RhCo$_7$ (space group #225) by WC -> volume 11 Å³/atom
Au$_3$Ni$_4$In$_2$ (space group #12) by AM05 -> density of states within about 0.2 eV of the Fermi level 0.532 states/eV per atom
rock-salt magnesium sulphide (space group #225) by r2SCAN -> volume 18 Å³/atom; vs measured: volume = 17.61 Å³/atom (diffraction)
TaWMo4CuIr (space group Pmm2), +3% biaxial strain in the (010) plane, other dimensions held by r2SCAN (remark: doubtful: the average over energy may be far from the value at the Fermi level itself, and can even change the other way) -> density of states within about 0.2 eV of the Fermi level 1.103 states/eV per atom
CaMg$_5$As$_4$ (space group #164), ε$_{biax}$ = +1% in the (0001) plane by PET-MAD-S 1.6 (machine-learned potential) -> energy relative to the unstrained cell 1.831 meV/atom, mean in-plane stress, positive in tension 1.295 GPa
Nb$_4$P$_5$ (space group #87) by rSCAN -> theoretical band gap 0.0 eV
Na5InF8 (space group C2/m) by r2SCAN -> mean electron mass 0.65 m_e
Ba$_2$Sc$_2$O$_5$ (space group #123), at a pressure of 9 GPa by rigid-ion Morse (force field) -> volume 15 Å³/atom
Au$_7$Ag (space group #225) by HSE06 -> volume 18 Å³/atom
TiZn$_2$Al$_5$ (space group #12) by PBEsol -> density of states within about 0.2 eV of the Fermi level 0.342 states/eV per atom
Sc5SiTe4 (space group I4/m), +1.5% biaxial strain in the (001) plane by PBEsol -> volume 24 Å³/atom
Ti$_9$Al$_3$C$_2$N (space group #164), ε$_{biax}$ = -1.2% in the (10$\bar{1}$0) plane by r2SCAN -> lattice constant c 7.106 Å, density 4.310 g/cm³, mean distance to the nearest neighbour 2.229 Å, shortest distance from N to its first shell of neighbours 2.047 Å, longest distance from N to its first shell of neighbours 2.073 Å, strain normal to the (10-10) plane 1.053 %
xenon (Xe) (space group #194), at a pressure of 2 GPa by HSE06+D3 -> theoretical smallest direct gap 7.530 eV, hole mass (harmonic mean over directions) 1.110 m_e; vs measured: Xe (fcc, Fm-3m) at ambient pressure: band gap = 9.3 eV
Ta2IrAl5 (space group C2/m), +1.2% uniaxial strain along [010] by r2SCAN -> theoretical band gap 0.0 eV
ordered Al$_{0.5}$In$_{0.5}$TaO$_4$ (space group #8) by PBEsol -> volume 13 Å³/atom
Ti$_3$S$_4$SeTe (space group #156), at a pressure of 8 GPa by LDA -> theoretical band gap 0.0 eV
RuCo (space group #51) by PBEsol -> density of states within about 0.2 eV of the Fermi level 1.248 states/eV per atom, mean Fermi velocity 2.961 10⁵ m/s, spin polarisation near the Fermi level 7.03 %, largest spin moment on one atom 0.533 μB
Sr$_3$VN$_3$ (space group #63) by r2SCAN -> volume 19 Å³/atom
MnPd (space group #123), ε$_{biax}$ = +3% in the (001) plane by HSE06 (remark: not the ground state) -> theoretical band gap 0.0 eV
WMo3Se3Te5 (space group P3m1), -3% biaxial strain in the (0001) plane by HSE03 -> theoretical band gap 0.5 eV
WMoO6, sheet, -1% biaxial strain in its plane by LDA -> theoretical band gap 1.1 eV
Ba$_2$NbO$_4$ (space group #139) by PBEsol -> lowest optical phonon at the zone centre (negative if imaginary) 89.73 cm⁻¹
VCrGaC (space group #164) by r2SCAN -> density 6.751 g/cm³, mean distance to the nearest neighbour 2.144 Å
Ti5P6 (space group Cmmm) by PBEsol -> density of states within about 0.4 eV of the Fermi level 0.568 states/eV per atom
La$_4$CuAg$_2$In (space group #166) by BEEF-vdW -> volume 29 Å³/atom
CoNi$_2$Sn$_4$ (space group #166) by r2SCAN -> volume 18 Å³/atom
CrPd2 (space group P21/m), -1.2% biaxial strain in the (001) plane by r2SCAN -> net moment 0.0 μB/atom
Sn3Si5C6Ge2 (space group P3m1), +1.6% biaxial strain in the (0001) plane by rev-vdW-DF2 -> volume 16 Å³/atom
rock-salt cadmium(II) selenide, sheared by +5.4% between the [110] and [001] axes by MS-B86bl -> mean Fermi velocity 3.638 10⁵ m/s, energy relative to the unstrained cell 5.816 meV/atom, shear stress 1.483 GPa
Sc$_6$CoZn$_5$ (space group #71) by PET-OMat-S (machine-learned potential) -> shear modulus (Hill average) 41.61 GPa, Young's modulus (Hill average) 106.1 GPa, Poisson's ratio (Hill average) 0.275, longitudinal speed of sound in a polycrystal 5.182 km/s, transverse speed of sound in a polycrystal 2.886 km/s, elastic Debye temperature 364.0 K
Zn$_2$HgTe$_3$ (space group #1), -1.2% axial strain in the [001] direction by PBEsol (remark: doubtful: the gap is so narrow that the bands may be inverted) -> mean electron mass 0.08 m_e
Ge$_6$H$_{12}$N$_3$OP (space group #160) by rVV10 -> volume 13 Å³/atom